Computed values

## LiSbO3 (lithium antimonate) [Pnna]
r²SCAN results
volume: 10.8 Å³/atom
measured: volume 10.78 Å³/atom (diffraction)

## K2PbCl6 (potassium hexachloroplumbate) [P-31m]
r²SCAN+rVV10 results
volume: 33.4 Å³/atom

## Pt3Zn [P2/m]
r²SCAN results
volume: 14.8 Å³/atom
measured: Pt3Zn (Pm-3m): volume 14.75 Å³/atom (diffraction)

## wurtzite copper(I) iodide [P6_3mc]
r²SCAN results
volume: 27.3 Å³/atom
measured: volume 28.51 Å³/atom (diffraction)

## YTiPt2 [Fm-3m]
GGA-PBE results
volume: 18.8 Å³/atom

## Ba2NbO4 [I4/mmm], spin-unpolarized
r²SCAN+rVV10 results
volume: 15.9 Å³/atom

## Au3Bi5Sb [P31m]
r²SCAN+rVV10 results
volume: 27.4 Å³/atom

## KCu2Au4 [P4/mmm]
GGA-PBE results
volume: 21.2 Å³/atom

## ThIr [Pm-3m]
GGA-PBE results
volume: 22.9 Å³/atom

## BaCu [P6_3/mmc]
r²SCAN results
volume: 35.9 Å³/atom

## K2ZnH4 [P21/m]
r²SCAN+rVV10 results
volume: 17.1 Å³/atom

## LiBC3 [Pmm2]
r²SCAN+rVV10 results
volume: 8.8 Å³/atom

## ThRhSb [Pnma]
r²SCAN results
volume: 24.1 Å³/atom

## RaCuP [P6_3/mmc]
r²SCAN+rVV10 results
volume: 24.4 Å³/atom

## ReAl [P4/nmm]
r²SCAN results
volume: 14.1 Å³/atom

## LaPtZn [Pnma]
r²SCAN results
volume: 21.4 Å³/atom

## Zn2OF2 [P-3m1]
r²SCAN+rVV10 results
volume: 10.7 Å³/atom

## HgSb2F12 [R-3]
r²SCAN+rVV10 results
volume: 13.9 Å³/atom

## beta-lead dioxide [P4_2/mnm]
r²SCAN+rVV10 results
volume: 14.0 Å³/atom
measured: volume 13.88 Å³/atom (diffraction)

## CoAuO2 [P63/mmc]
r²SCAN+rVV10 results
volume: 10.8 Å³/atom

## Ca2Pd2H [I4/mmm]
r²SCAN results
volume: 17.7 Å³/atom

## antiperovskite Ca3SnO
GGA-PBE results
volume: 22.7 Å³/atom
measured: volume 22.59 Å³/atom (diffraction)

## Cd3O2Cl2 [P21/c]
r²SCAN+rVV10 results
volume: 19.4 Å³/atom

## La2RuPd [Amm2]
r²SCAN results
volume: 24.4 Å³/atom

## Bi2HgS4 [C2/m]
r²SCAN results
volume: 29.7 Å³/atom

## Ag2BiTaO6 [R-3]
r²SCAN+rVV10 results
volume: 12.6 Å³/atom

## RbPbF3 (rubidium lead fluoride) [Pnma]
r²SCAN results
volume: 20.8 Å³/atom

## NaHSeO4 [P21/c]
r²SCAN results
volume: 12.9 Å³/atom
measured: volume 13.01 Å³/atom (diffraction)

## hexagonal gallium(II) sulfide
r²SCAN+rVV10 results
volume: 21.6 Å³/atom
measured: volume 21.57 Å³/atom (diffraction)

## CmZnAsO [P4/nmm]
r²SCAN results
volume: 17.9 Å³/atom

## ThTeS [P213]
r²SCAN+rVV10 results
volume: 31.4 Å³/atom

## CsLiCl2 [P4/nmm]
r²SCAN+rVV10 results
volume: 27.7 Å³/atom